Computed values

1. RuIrSi4 (R-3m): MACE-MPA-0 (machine-learned potential) (remark: doubtful: it relaxed to a cell whose proportions differ from the given one's by over 8%; without LO-TO splitting) highest optical phonon frequency at Γ 329 cm⁻¹
2. GaAl2Sb3 (P3m1): PET-OMat-S (machine-learned potential) (remark: without LO-TO splitting) highest optical phonon frequency at Γ 316 cm⁻¹
3. indium monoselenide, isolated sheet, biaxial in-plane strain ε = +1%: AM05 (remark: without LO-TO splitting) highest optical phonon frequency at Γ 224 cm⁻¹
4. RhNiAl2 (P4/mmm): MACE-MPA-0 (machine-learned potential) (remark: without LO-TO splitting) highest optical phonon frequency at Γ 367 cm⁻¹
5. Pb3TiO5 (I4/mcm): MACE-MPA-0 (machine-learned potential) (remark: without LO-TO splitting) highest optical phonon frequency at Γ 731 cm⁻¹
6. CdZnSSe (P3m1), biaxial ε_∥ = -0.75%, (0001) plane: PET-OMat-S (machine-learned potential) (remark: without LO-TO splitting) highest optical phonon frequency at Γ 261 cm⁻¹
7. Cd2SnZnO4 (Pm): MACE-MPA-0+D3(BJ) (machine-learned potential) (remark: without LO-TO splitting) highest optical phonon frequency at Γ 505 cm⁻¹
8. Sb2Se2Te, sheet, +3% biaxial strain in its plane: DFT (r2SCAN) (remark: without LO-TO splitting) highest optical phonon frequency at Γ 181 cm⁻¹
9. RbSn2AsBr2 (P-6m2): SevenNet-l3i5 (machine-learned potential) (remark: without LO-TO splitting) highest optical phonon frequency at Γ 131 cm⁻¹
10. AlB2-type niobium diboride (P6/mmm), uniaxial strain ε = +2% along [0001]: DFT-PBEsol (remark: without LO-TO splitting) highest optical phonon frequency at Γ 823 cm⁻¹
11. niobium nitride (I4_1md), biaxial ε_∥ = -1.5%, (001) plane: DFT-PBE (remark: without LO-TO splitting) highest optical phonon frequency at Γ 579 cm⁻¹
12. ordered Cd0.5Zn0.5Se (P-4m2): PBEsol+U (remark: without LO-TO splitting) highest optical phonon frequency at Γ 203 cm⁻¹
13. ordered Ge0.5Sn0.5O2 (Cmmm), uniaxial ε_[010] = +3%, ε_⊥ = 0: rigid-ion Morse (force field) (remark: without LO-TO splitting) highest optical phonon frequency at Γ 879 cm⁻¹
14. Nb2C (P-3m1), +1% biaxial strain in the (0001) plane, other dimensions held: DFT (r2SCAN) (remark: without LO-TO splitting) highest optical phonon frequency at Γ 597 cm⁻¹
15. hcp magnesium, biaxial ε_∥ = +2%, (0001) plane: DFT-PBEsol (remark: without LO-TO splitting) highest optical phonon frequency at Γ 258 cm⁻¹; vs experiment: unstrained Mg (hcp, P63/mmc): highest zone-centre phonon = 7.23 THz (290 K, Γ3+ mode, from force-constant fit to measured phonon data)
16. ordered Sn0.25Si0.75 (Fmm2), biaxial ε_∥ = -1.5%, (010) plane: GFN1-xTB (tight binding) (remark: without LO-TO splitting) highest optical phonon frequency at Γ 488 cm⁻¹
17. HfSnO4 (R-3m), pressure: 5 GPa: DFT-PBEsol (remark: without LO-TO splitting) highest optical phonon frequency at Γ 574 cm⁻¹
18. MoSiC2 (P6_3mc), biaxial ε_∥ = -2%, (0001) plane: MACE-MPA-0 (machine-learned potential) (remark: without LO-TO splitting) highest optical phonon frequency at Γ 694 cm⁻¹
19. CoPtPdRu (Pmmm): PET-OMat-S (machine-learned potential) (remark: without LO-TO splitting) highest optical phonon frequency at Γ 217 cm⁻¹
20. SrAl2ZrO6 (I-42m): DFT (r2SCAN) (remark: without LO-TO splitting) highest optical phonon frequency at Γ 769 cm⁻¹
21. ordered Ge0.25Si0.75 (P-4m2), biaxial ε_∥ = +3%, (100) plane: MACE-MPA-0 (machine-learned potential) (remark: without LO-TO splitting) highest optical phonon frequency at Γ 381 cm⁻¹; vs experiment: Ge0.25Si0.75 (diamond-type random alloy, Fd-3m): highest zone-centre phonon = 502 cm⁻¹ (film, 300 K, Raman scattering)
22. hexagonal boron nitride, uniaxial strain ε = +1.5% along [0001]: rev-vdW-DF2 (remark: without LO-TO splitting) highest optical phonon frequency at Γ 1345 cm⁻¹; vs experiment: unstrained BN (hexagonal, AA' stacking, P63/mmc): highest zone-centre phonon = 1366 cm⁻¹ (Raman spectroscopy)
23. CdZn3S2Se2 (P3m1), pressure: 8 GPa: DFT-PBE (remark: without LO-TO splitting) highest optical phonon frequency at Γ 347 cm⁻¹
24. KPb2Br5 (I4/mcm): DFT-PBEsol (remark: without LO-TO splitting) highest optical phonon frequency at Γ 141 cm⁻¹